Computed values

We ran PBE on VTiSi₂ (Cmmm) (at the lattice parameters of HfTiSi₂) and found that its mean nearest-neighbour distance is 2.648 angstrom and its V-site bond length averaged over the 12 nearest neighbours is 2.822 angstrom. When Ge₃S₄Se₂ (P3̄m1) is calculated with HSE06, the calculated bandgap energy is 0.39 eV. We ran GW (G0W0 from PBEsol) on lithium oxide (Li₂O) (Fm3̄m) (P = 3 GPa) and found that its calculated bandgap energy is 7.45 eV. In experiments on Li2O (Fm-3m) at ambient pressure, the band gap is 8.0 eV. When ordered Sn₀.₃Si₀.₇ (R3m) (-3% (0001) biaxial strain, out-of-plane dimension fixed) is calculated with PET-OMAD-S (machine-learned potential), the ΔE vs. the undeformed cell is 23.16 meV/atom and the avg. in-plane stress (+ = tension) is -5.493 GPa. We ran B3LYP on B1 calcium sulfide (uniaxial [001] strain of +2%) and found that its calculated direct band gap is 4.778 eV. Experimentally, unstrained CaS (Fm-3m) has a smallest direct gap of 5.3 eV. We ran PBE on ordered Hf₀.₇₅Ti₀.₂₅O₂ (Amm2) and found that its atomic volume is 11.1 Å³ per atom. We ran PBEsol on Ca2TiZrO6 (P4/mmm) and found that its calculated direct band gap is 2.486 eV. When Mg₂SO (P4/mmm) ((001) in-plane biaxial strain of +0.5%) is calculated with PET-MAD-S 1.6+D3(BJ) (machine-learned potential), the atomic volume is 13.7 Å³ per atom. When sodium bromide (NaBr) (Pm3̄m) is calculated with PW91, the atomic volume is 25.3 Å³ per atom. Measurements on NaBr (Fm-3m) find a volume of 26.65 Å³/atom (305 K, diffraction). We ran PET-MAD-S 1.6 (machine-learned potential) on wurtzite Si₀.₅Ge₀.₅ (uniaxial [11̄00] strain of +1%) (remark: without LO-TO splitting) and found that its top zone-centre optical mode is 412 cm⁻¹. In the lab, Si0.5Ge0.5 (diamond-type random alloy, Fd-3m) shows a highest zone-centre phonon of 490 cm⁻¹ (film, 300 K, Raman scattering). When ordered Cd₀.₅Zn₀.₅S (P3m1) is calculated with PBE+D3(BJ), the formation energy per atom is -0.78 eV/atom. We ran PET-OMat-S (machine-learned potential) on ordered Ga₀.₅Al₀.₅N (P3m1) (+1% (0001) biaxial strain, out-of-plane dimension fixed) and found that its ΔE vs. the undeformed cell is 3.141 meV/atom and its avg. in-plane stress (+ = tension) is 4.412 GPa.